Cu$_2$InGaO$_4$ (space group C2/m, #12), +2% axial strain along [001] at fixed cross-section; DFT (LDA) (remark: doubtful); hole mass (harmonic mean over directions) 2.412 m_e
Pb$_5$CdTe$_6$ (space group C2/m, #12), -2% axial strain in the [100] direction; DFT-PBEsol; volume 32 Å³/atom
Cd$_2$SeS (space group Pmn2$_1$, #31); DFT-PBE (remark: doubtful); hole mass (harmonic mean over directions) 0.221 m_e
cubic CsSnBr$_3$; PBE+D3(BJ); hole mass (harmonic mean over directions) 0.050 m_e
Pb$_2$ZrRuO$_6$ (space group P4/mmm, #123); DFT-PBEsol; magnetic moment 0.2 μB/atom
RuFe$_2$Ni (space group P4/mmm, #123); DFT-PBE; density of states within about 0.2 eV of the Fermi level 1.669 states/eV per atom; spin polarisation near the Fermi level -24.56 %; largest spin moment on one atom 2.740 μB
CrAl$_3$O$_6$ (space group R3, #146), at 6 GPa; rigid-ion Morse (force field); volume 8 Å³/atom
Ni3Al4 (space group C2/m), -1% uniaxial strain along [010]; PBE+rVV10L; density of states within about 0.2 eV of the Fermi level 0.489 states/eV per atom
wolframite-type MgWO4 (space group P2/c), +0.8% biaxial strain in the (100) plane; DFT-r2SCAN; theoretical band gap 3.6 eV [lab value: unstrained MgWO4 (wolframite, monoclinic, P2/c): band gap = 4.06 eV]
GeSi$_4$C$_4$Sn (space group P3m1, #156); DFT-PBEsol; volume 13 Å³/atom
V$_2$GaO$_4$ (space group Fd$\bar{3}$m, #227), +2% (110) biaxial strain; DFT (LDA); volume 10 Å³/atom
Mg$_2$Si (space group Fm$\bar{3}$m, #225); DFT-PBEsol (remark: without LO-TO splitting); highest zone-center phonon 282 cm-1 [lab value: highest zone-centre phonon = 266.9 cm⁻¹ (300 K, infrared-active TO mode)]
PbGeO$_2$ (space group Cm, #8); rev-vdW-DF2; lattice constant a 4.978 Å; lattice constant b 4.862 Å; lattice constant c 11.60 Å; density 7.381 g/cm³; mean distance to the nearest neighbour 2.000 Å; β of the conventional cell 92.28 °
TiFeH2 (space group Cmmm); DFT-PBEsol (remark: doubtful); formation energy -0.4 eV/atom
Mg$_2$PdZn (space group P4/mmm, #123); PET-OMat-S (machine-learned potential); formation energy -0.4 eV/atom
Li2CoGaF7 (space group Imma); PBE+U; lattice constant a 7.333 Å; lattice constant b 10.34 Å; lattice constant c 6.999 Å
MgZnO$_2$ (space group R3m, #160), +1.2% (0001) biaxial strain; PET-OMat-S (machine-learned potential); energy relative to the unstrained cell 2.694 meV/atom; mean in-plane stress, positive in tension 2.844 GPa
Sc$_3$AlN$_4$ (space group Pm, #6), +1% axial strain in the [100] direction; DFT (LDA); theoretical band gap 1.1 eV
MnSe (space group P6$_3$/mmc, #194); DFT-PBEsol; largest spin moment on one atom 3.851 μB
CsCaH$_3$ (space group Pm$\bar{3}$m, #221), -1% (111) biaxial strain; DFT (LDA); volume 18 Å³/atom
BaSr2Zr3O9 (space group P-3m1), on the lattice of BaSr2Ti3O9; DFT-PBEsol; hole mass (harmonic mean over directions) 0.568 m_e
Cs$_2$AgBiI$_6$ (space group P4/mmm, #123); PET-OMAD-S (machine-learned potential); bulk modulus 19 GPa
CdSiCS (space group P3m1); HSE06@PBE; theoretical smallest direct gap 1.755 eV
Laves phase RbBi$_2$, (001)-plane biaxial strain: +2%, cell clamped out of plane; DFT-PBEsol (remark: doubtful: the k-mesh, or the interpolation on it, may be too coarse); density of states within about 0.2 eV of the Fermi level 0.666 states/eV per atom
YGaN$_2$ (space group Pmc2$_1$, #26); GW (G0W0 from PBE); theoretical band gap 1.9 eV
Na$_3$BN$_2$ (space group P2$_1$/c, #14), +0.8% (100) biaxial strain; DFT-r2SCAN; lattice constant a 5.646 Å; lattice constant b 7.948 Å; lattice constant c 7.875 Å; density 2.179 g/cm³; mean distance to the nearest neighbour 1.893 Å; shortest distance from N to its first shell of neighbours 1.348 Å [lab value: Na3BN2 (P21/c): a = 5.724, b = 7.944, c = 7.893 Å (X-ray powder diffraction, on the paper's own axes); unstrained Na3BN2 (monoclinic, P21/c): density = 2.1 g/cm³]
Al2TeSe, sheet; HSE06@PBE; theoretical band gap 2.2 eV
cubic SiAs$_2$; PBE+D3; volume 19 Å³/atom [lab value: volume = 18.21 Å³/atom (diffraction)]
Fe$_3$PtNi$_8$ (space group Pmmm, #47); DFT-PBEsol; volume 11 Å³/atom
Mo2Ru3 (space group R-3m); revPBE; density of states within about 0.2 eV of the Fermi level 1.248 states/eV per atom
Sr2OsH6 (space group Fm-3m); DFT-PBEsol; lattice constant a 7.553 Å; density 5.726 g/cm³; mean distance to the nearest neighbour 1.939 Å
Co$_4$HfZrNi$_4$ (space group Cmmm, #65); DFT-PBE (remark: doubtful: it includes the strain energy of another functional's geometry); formation energy -0.1 eV/atom